Computed values

MgLaNi$_2$P$_2$ in P$\bar{3}$m1 by HSEsol => cell volume per atom 15.4 Å^3/atom
TlNbO3 in R3m by HSE12 => cell volume per atom 13.8 Å^3/atom
Cd$_2$Pb$_2$BiAs$_3$ in C2 by r²SCAN => mean Pb-site bond distance (CN = 4) 2.802 Å
CaLaZr$_2$O$_6$ in R32, in the CaLaTi$_2$O$_6$ lattice by HSE12s+SOC => calculated E$_g$ 0.00 eV
Ca$_2$CdZn$_2$Te$_5$ in I$\bar{4}$m2 by HSE => heat of formation -0.96 eV atom⁻¹
AgAuSn in R$\bar{3}$m by r²SCAN => heat of formation -0.02 eV atom⁻¹
CrIr$_2$ in C2/m by r²SCAN => density of states within about 0.4 eV of the Fermi energy 0.904 states/eV per atom, G$_H$ 169.4 GPa, Young's modulus E in the Hill approximation 421.1 GPa, highest Γ-point phonon frequency of the simulation cell 250.7 1/cm, largest atomic spin magnetic moment 2.368 μ_B, Poisson's ratio ν$_H$ in the Hill approximation 0.243
TlInTi$_2$O$_7$ in C2 by SevenNet-0 (machine-learned potential) => G$_H$ 30.94 GPa, Young's modulus E in the Hill approximation 84.73 GPa, highest Γ-point phonon frequency of the simulation cell 787.8 1/cm, In$_2$Ti$_2$O$_7$–Tl$_2$Ti$_2$O$_7$ mixing energy (C2/m endmembers as reference) 0.314 meV atom⁻¹, Poisson's ratio ν$_H$ in the Hill approximation 0.369, polycrystalline P-wave velocity 5.229 km s⁻¹
Ta$_2$WIr in Fm$\bar{3}$m by r²SCAN (remark: without LO-TO splitting) => highest optical phonon frequency at Γ 188 1/cm
rubidium chloride (RbCl) in R3m by DFT-LDA => calculated E$_g$ 4.68 eV [measured: RbCl (rock salt, Fm-3m): band gap 8.5 eV (mostly low-temperature values)]
B2CSe in I-42d by GGA-PBEsol => heat of formation 0.04 eV atom⁻¹
GaAl$_3$N$_4$ in P3m1, uniaxially strained by +1.2% along [0001] by r²SCAN => average transverse strain -0.221 %
GeO2 in I41/amd by HISS => cell volume per atom 10.1 Å^3/atom [measured: GeO2 (P42/mnm): volume 9.22 Å³/atom (diffraction)]
InAl$_3$Sb$_2$P$_2$ in P3m1, uniaxially strained by +0.5% along [1$\bar{1}$00] by GGA-PBEsol (remark: without LO-TO splitting) => highest optical phonon frequency at Γ 428 1/cm
InAl$_3$PAs$_3$ in Pmm2, uniaxially strained by -2% along [010] by optB88-vdW => calculated minimum direct band gap 1.112 eV
AgCuAl$_6$ in Fm$\bar{3}$m by HSE03 (remark: without LO-TO splitting) => highest optical phonon frequency at Γ 341 1/cm